DFT results

formula & symmetry & case & functional & remark & volume [Å³/atom] & measured \\
\hline
orthorhombic SrZrO$_{3}$ & Pnma & under uniaxial strain of +1.2% in the [100] direction & DFT (PBEsol) & - & 13.7 & unstrained SrZrO3 (Pnma): volume 13.79 Å³/atom (diffraction) \\
Nb$_{2}$MoWSe$_{8}$ & Pm & biaxially strained by -1% in the (001) plane & GFN1-xTB (tight binding) & doubtful: it relaxed to a cell whose proportions differ from the given one's by over 8% & 18.0 & - \\
Ca$_{3}$PBrCl$_{2}$ & P4/mmm & - & DFT (r2SCAN) & - & 27.2 & - \\
Mg3S2Se & R3m & - & r2SCAN+SOC & - & 23.8 & - \\
AlB$_{4}$Sb$_{3}$As$_{2}$ & R3m & - & DFT (r2SCAN) & - & 18.2 & - \\
Cd$_{3}$Zn$_{2}$Te$_{4}$Se & Cm & under 3 GPa & Stillinger-Weber (force field) & - & 28.7 & - \\
ScPb$_{2}$TaO$_{6}$ & P4/mmm & - & DFT (PBEsol) & - & 13.3 & - \\
H8TiN2F6 & P-3m1 & - & PET-OMat-S+D3(BJ) (machine-learned potential) & - & 8.4 & volume 8.39 Å³/atom (diffraction) \\
Sr$_{2}$ScAuO$_{6}$ & Fm$\bar{3}$m & - & DFT (PBEsol) & - & 12.8 & - \\
ZnTe & P6$_{3}$/mmc & under 2 GPa & hybrid DFT (HSE06) & - & 28.1 & ZnTe (F-43m) at ambient pressure: volume 28.22 Å³/atom (diffraction) \\
ZrAu$_{4}$ & I4/m & biaxially strained by -1% in the (001) plane & DFT (r2SCAN) & - & 18.0 & - \\
GaAlO$_{3}$ & Pnma & - & DFT (r2SCAN) & - & 8.8 & - \\